First-principles data

I₂O₅ (diiodine pentoxide) (P2₁/c), biaxially strained by -3% in the (010) plane by HSE06@PBE → calculated Eg 4.0 eV
GeSn₂ (P3̄m1), under 1.5 GPa pressure by PW91 → near-Fermi-level density of states (DOS, window half-width ≈ 0.2 eV) 0.089 states/eV per atom
Cd2PH (P-6m2), at 6 GPa by DFT (PBEsol) → cell volume per atom 19 Å³ per atom
Al4HfZrC5 (R3m), -3% biaxial strain in the (0001) plane by DFT (PBEsol) → cell volume per atom 11 Å³ per atom
ScGe₂SbS₅, free-standing 2D crystal by LDA (VWN) (remark: doubtful: the result may have an error that comes from the set-up or the analysis) → electron band mass 1.36 mₑ
Pb₂SeTe (R3̄m), under 1 GPa pressure by DFT (PBEsol) → cell volume per atom 30 Å³ per atom
ZrTiN₂ (P6̄m2) by LDA (VWN) → calculated Eg 0.0 eV
MgZnO₂ (P4̄m2) by SevenNet-0 (machine-learned potential) → heat of formation -2.1 eV/atom
rock-salt lithium iodide by SCAN → Poisson's ratio (Hill) 0.235, polycrystalline longitudinal sound velocity 3.190 km/s, shear sound speed (polycrystalline) 1.876 km/s, θD from elastic constants 205.6 K; vs experimental value: Poisson's ratio = 0.264 (single crystal, 300 K), longitudinal speed of sound = 2.85 km/s (298 K), transverse speed of sound = 1.608 km/s (isotropic speed), Debye temperature = 179.8 K (rock salt, single crystal, 295 K, from elastic constants, from Hill average velocities, ultrasonic pulse)
wurtzite magnesia, [0001] axis strained uniaxially by +2.4% by rigid-ion Morse (force field) → cell volume per atom 12 Å³ per atom; vs experimental value: unstrained MgO (Fm-3m): volume = 9.44 Å³/atom (diffraction)
CoAuCu₂Sn₄ (P3m1), [112̄0] axis strained uniaxially by -3% by DFT (PBEsol) → near-Fermi-level density of states (DOS, window half-width ≈ 0.2 eV) 0.393 states/eV per atom, E(ε) − E(0) 4.568 meV atom⁻¹, uniaxial tensile stress (negative in compression) -2.330 GPa
AlNO4 (I-4) by r2SCAN+D3(BJ) → calculated Eg 6.7 eV
In2GaAs2Sb (P3m1), +3.6% shear strain between [1-100] and [0001] by PET-OMAD-S (machine-learned potential) → E(ε) − E(0) 2.260 meV atom⁻¹, shearing stress (τ) 0.707 GPa
Ti₂MoIrSi₄ (Pm) by DFT (PBE) → shortest center-to-vertex distance in the Mo coordination polyhedron 2.498 angstrom, longest Mo bond length in the first coordination shell 2.616 angstrom
Li₂CO₃ (lithium carbonate) (P6₃/mmc) by PET-OMAD-S+D3(BJ) (machine-learned potential) → cell volume per atom 9 Å³ per atom; vs experimental value: Li2CO3 (C2/c): volume = 9.73 Å³/atom (diffraction)
CaZn2P2 (P-3m1), +3% biaxial strain in the (10-10) plane, other dimensions held by PBE0 → calculated lowest direct bandgap 2.538 eV